SrYScTe4 (space group P2/m) by GGA-PBEsol => compression modulus 34 GPa
Hf4PdAl (space group I422) by GGA-PBEsol => density of electronic states g(E) within roughly 0.2 eV on either side of the Fermi level 1.036 states/eV per atom, modulus of rigidity (Hill average) 23.80 GPa, Hill-averaged Young's modulus 67.31 GPa, stiffness matrix element C11 169.7 GPa, stiffness matrix element C12 113.2 GPa, stiffness matrix element C13 108.6 GPa
HfZr5C (space group Cm) by r2SCAN meta-GGA => density 7.277 g/cm^3, average nearest-neighbour interatomic distance 2.272 Å, length of lattice vector a 5.673 Å, lattice constant b 9.905 Å, c 5.252 Å, ∠(a, c) of the conventional cell 90.19 °
SiSSe (space group Ima2), +2% biaxial strain parallel to (010) by r2SCAN+D3(BJ) => E_strain 3.552 meV atom⁻¹, ⟨σ_∥⟩ (tension positive) 1.079 GPa
YLu3O8 (space group Cm) by MACE-MPA-0 (machine-learned potential) => average volume per atom 12.5 A^3/atom
V4GaGe (space group P4/mmm) by HISS+SOC => density of electronic states g(E) within roughly 0.2 eV on either side of the Fermi level 0.346 states/eV per atom
alpha-GeSe (space group Pnma), ε_[010] = +0.5%, uniaxial by rVV10 => average volume per atom 25.1 A^3/atom; vs observed: unstrained GeSe (Pnma): volume 22.91 Å³/atom (diffraction)
Mg4HgS2Se3 (space group R3m), +2.4% shear strain between [11-20] and [0001] by BEEF-vdW => E_strain 0.680 meV atom⁻¹, shear stress τ 0.346 GPa
NbTaW2Si2 (space group Fmm2) by HSE12s => density of electronic states g(E) within roughly 0.2 eV on either side of the Fermi level 0.564 states/eV per atom
CaMgSe2 (space group R-3m) by RPA@r2SCAN => ΔH_f -1.89 eV per atom
LaPd3Si (space group P4mm) by r2SCAN meta-GGA => ρ_ph(300 K) in the ab plane 43.12 micro-ohm cm, phonon-induced electrical resistivity in the c direction at 300 K 27.88 micro-ohm cm, electron-phonon mass enhancement parameter λ 0.595, average distance an electron travels between collisions at 300 K 5.250 nm
Sr2Ge (space group Fm-3m) by HSE06 hybrid DFT => calculated E_gap 0.77 eV
Ga3PSb2 (space group P3m1), 2 GPa by r2SCAN meta-GGA => density of electronic states g(E) within roughly 0.2 eV on either side of the Fermi level 0.026 states/eV per atom
MgZnCd5O7 (space group Cm) by r2SCAN meta-GGA => directionally averaged hole effective mass (harmonic mean) 0.374 m_e, highest Gamma-point phonon wavenumber of the calculated cell 559.3 cm^-1, mixing energy relative to MgZn6O7 and MgCd6O7 in the Imm2 structure 4.417 meV atom⁻¹
NaAcSeTe (space group R3m) by r2SCAN meta-GGA => directionally averaged hole effective mass (harmonic mean) 0.760 m_e
Be3Cd3SeTe5 (space group P3m1) by HSE06 hybrid DFT => calculated E_g^dir 1.572 eV
AuScS2 (space group R-3m) by HSE06 hybrid DFT => average volume per atom 23.0 A^3/atom
Hf2NbV5S12 (space group P1), +3.6% biaxial strain in the (001) plane, other dimensions held by HSE06 hybrid DFT => calculated E_g^dir 1.426 eV, E_strain 18.12 meV atom⁻¹, ⟨σ_∥⟩ (tension positive) 3.603 GPa
In2AlN3 (space group P3m1), 10 GPa by HSE06 hybrid DFT => calculated E_gap 1.59 eV
Ge3Si2 (space group R-3m) by r2SCAN meta-GGA => average volume per atom 21.6 A^3/atom
Ti4IrAg (space group P4/mmm), 8 GPa by HSE06 hybrid DFT => density of electronic states g(E) within roughly 0.2 eV on either side of the Fermi level 0.344 states/eV per atom
MgNb2Rh3 (space group P4/mmm) by PET-OMat-S (machine-learned potential) => compression modulus 158 GPa
SnPbGe3Si3 (space group Pm), -1.6% biaxial strain in the (001) plane by r2SCAN meta-GGA (remark: doubtful: so small a gap may close between the k-points) => calculated E_gap 0.04 eV
HgTl2PbCl4 (space group C2/m), -3% biaxial strain parallel to (100) by QSGW => calculated E_gap 3.52 eV
InAg2Bi (space group Pmmn) by SevenNet-0 (machine-learned potential) (remark: doubtful: it relaxed to a cell whose proportions differ from the given one's by over 8%; without LO-TO splitting) => highest optical phonon frequency at Γ 168 cm^-1
1T-VSe2, +1.6% biaxial strain parallel to (0001) by PBEsol+DMFT => largest paramagnetic-state d-shell local moment at long times 0.694 μB, highest instantaneous on-site magnetic moment of the d electrons 1.947 μB, mass enhancement factor 1.661
NbRhCo4 (space group F-43m) by r2SCAN meta-GGA (remark: without LO-TO splitting) => highest optical phonon frequency at Γ 347 cm^-1
ScIn3Se6 (space group R3) by GGA-PBEsol => stiffness matrix element C13 47.78 GPa, stiffness matrix element C33 91.20 GPa, stiffness matrix element C44 16.89 GPa, polycrystalline Poisson's ratio ν (Hill average) 0.365, isotropic aggregate V_P 4.024 km s⁻¹, v_t (polycrystal) 1.853 km s⁻¹
Lu2Nb2S3O5 (space group P1) by GGA-PBEsol => ΔH_f -2.39 eV per atom
V2MoRu (space group Fm-3m) by r2SCAN meta-GGA (remark: without LO-TO splitting) => highest optical phonon frequency at Γ 255 cm^-1
KB3S5 (space group P1), +2.4% uniaxial strain along [010], other dimensions held by r2SCAN meta-GGA => E_strain 5.061 meV atom⁻¹, stress along the uniaxial loading direction (positive for tension) 3.161 GPa
AgScS2 (space group P-4m2) by HSE06 hybrid DFT => ΔH_f -1.27 eV per atom